According to DFT (r2SCAN), the calcium zirconium titanium nitride Ca$_3$ZrTi$_2$N$_6$ in Pmmn has a calculated density of 3.81 g/cm³, an energy relative to competing phases of 84 meV per atom and an atomization energy per atom of 5.77 eV atom⁻¹.
According to vdW-DF-cx, TaSeCl in Pmn21 has an exfoliation energy per unit area of 18.9 meV/Å².
According to r2SCAN+rVV10, LiNa$_2$Si$_2$B$_6$ in P-3m1 has a calculated VBM–CBM gap of 1.51 eV.
According to r2SCAN+rVV10, Ta$_2$Hg$_2$O$_7$ pyrochlore has a formation energy of -2.21 eV atom⁻¹.
According to DFT (r2SCAN), the potassium lanthanum niobium oxide KLaNb$_4$O$_{12}$ in Amm2 has a net magnetization of 0.00 μB per atom.
At the a fit to the RPA's screening (on r2SCAN's bands) level, Sr3MgCdAs2Se2 in R3m shows a reciprocal screening length of 1.19 Å⁻¹.
According to DFT (r2SCAN), the (20-1) surface of Eu4ZrN4 in C2/m has a surface energy γ of 0.71 J/m².
According to DFT (r2SCAN), a (001)-oriented surface of CoRu$_2$Pt$_2$Al$_4$ intermetallic in I4/mmm has a surface energy γ of 1.62 J/m².
At the DFT (r2SCAN) level, BaPbF6 in R-3m shows a formation energy of -2.95 eV atom⁻¹.
According to r2SCAN+U, a (110)-oriented surface of beta-MnO$_2$ (on: cation) has an E$_{ads}$ (H$_2$O, metal/metalloid ion site) of -1.55 eV, an E$_{ads}$ (NH$_3$, metal/metalloid ion site) of -1.82 eV and a cation-site adsorption energy of H$_2$O relative to that of NH$_3$ of 0.27 eV.
According to DFT (r2SCAN), Sr$_2$PtO$_2$H$_2$S$_2$ in P2$_1$/c has an elongation of the Wulff polyhedron of 1.23.
According to DFT (r2SCAN), CsCl-type AuMg has a volume per atom of 17.5 A^3/atom. Measurements on it find a volume of 17.48 Å³/atom (diffraction).
According to DFT (r2SCAN), KZnScSeS2 in Cmc21 has a calculated density of 3.45 g/cm³, an energy relative to competing phases of 20 meV per atom and an atomization energy per atom of 4.08 eV atom⁻¹.
According to DFT (r2SCAN), the (110) surface of Mg2Ni3Pt in Cmcm has a workfunction of 3.95 eV.
At the a calculation of effective masses (r2SCAN on HSE06's structure, without spin-orbit coupling) level, Zn$_2$LiBS$_4$ in Pnma shows an electron effective mass for density of states calculations of 0.91 m_e, a density of states effective mass of holes m$_{dh}$ of 2.26 m_e, an average hole effective mass of 1.20 m_e, a smallest splitting between the lowest and next conduction bands near the conduction band minimum of 0.30 eV, a minimum directional electron effective mass of 0.43 m_e and a m*$_e$ along the heaviest axis of 0.75 m_e.
At the DFT (r2SCAN) level, a (100)-oriented surface of CuLi$_2$GeS$_4$ in I-42m shows a workfunction of 4.54 eV.
At the DFT (r2SCAN) level, Ir2OsAs2S4 in P21/c (no spin) shows a volume per atom of 16.1 A^3/atom.
According to DFT (r2SCAN), Ba7Mg2Au10 in Immm has a shear modulus of elasticity of 16 GPa and a Young's modulus of 41 GPa.
At the DFT (r2SCAN) level, BOF in Pca2$_1$ shows a calculated VBM–CBM gap of 9.88 eV.
At the r2SCAN+rVV10 level, Cs$_2$Sb$_3$As$_3$Te in P-1 shows a formation energy of -0.34 eV atom⁻¹.
At the DFT-PBEsol level, GeNb$_2$O$_6$ in C2/c shows a shear modulus of elasticity of 59 GPa and a Young's modulus of 151 GPa.
According to DFT (r2SCAN), Zn$_{20}$Ge$_2$Si$_{18}$AsN$_{39}$ in P1 has a formation energy of -0.82 eV atom⁻¹.
At the the study of doping limits (r2SCAN, against HSE06's band edges) level, 2H-AlP shows a p-type doping limit above the VBM of -0.33 eV, a depth of the n-type pinning level below the bottom of the conduction band of -0.53 eV and a larger of the n-type and p-type doping limits of -0.33 eV.
At the DFT (r2SCAN) level, a (101)-oriented surface of Ir$_2$RuTi$_2$GeSi in I2$_1$2$_1$2$_1$ (remark: may be polar) shows a surface energy γ of 2.34 J/m².
According to r2SCAN+rVV10, TcAs$_{23}$Te$_{24}$Se$_{23}$Br in P1 has a net magnetization of 0.04 μB per atom.
According to DFT (r2SCAN), the (001) surface of Mo2NiPt in Pmma (slab: large) has an energy of fluorine adsorption with the regularized-restored SCAN (r²SCAN) functional of -0.51 eV.
At the r2SCAN+U+rVV10 level, the aluminum chromium telluride Al$_7$Cr$_3$Te$_{14}$ in P-3 shows a calculated density of 4.86 g/cm³, an energy relative to competing phases of 29 meV per atom and a DOS at E$_F$ of 0.15 per eV per atom.
According to DFT (r2SCAN), Nb$_2$Ni$_3$Pd$_3$ intermetallic in P2$_1$/m has a calculated density of 10.27 g/cm³, an energy relative to competing phases of 56 meV per atom, an atomization energy per atom of 5.20 eV atom⁻¹ and a DOS at E$_F$ of 0.40 per eV per atom.
According to r2SCAN+rVV10, the cesium palladium rhodium telluride CsPd$_3$Rh$_3$Te$_{12}$ in P-31m has a formation energy of -0.46 eV atom⁻¹.
According to DFT (r2SCAN), the (100) surface of Ac2NTe in P4/nmm has a workfunction of 2.51 eV.
At the DFT (r2SCAN) level, the magnesium iridium boride Mg$_2$IrB$_2$ in P4/mbm shows a bulk modulus B of 152 GPa.
According to DFT (r2SCAN), CaLaPt$_4$ intermetallic in F-43m has a calculated density of 13.73 g/cm³, an energy relative to competing phases of -13 meV per atom, an atomization energy per atom of 5.90 eV atom⁻¹ and a DOS at E$_F$ of 0.78 per eV per atom.